BN (P-6m2, #187) by non-SCC DFTB+LJ (tight binding) -> calculated band gap E_g 3.9 eV [experimental value: optical gap 6.04 eV (deep-UV cryogenic micro-photoluminescence of the exciton)]
CdZnO2 (Pmn21, #31), (100) face, film thickness 8.5 Å by HSE06@PBE -> calculated band gap E_g 2.2 eV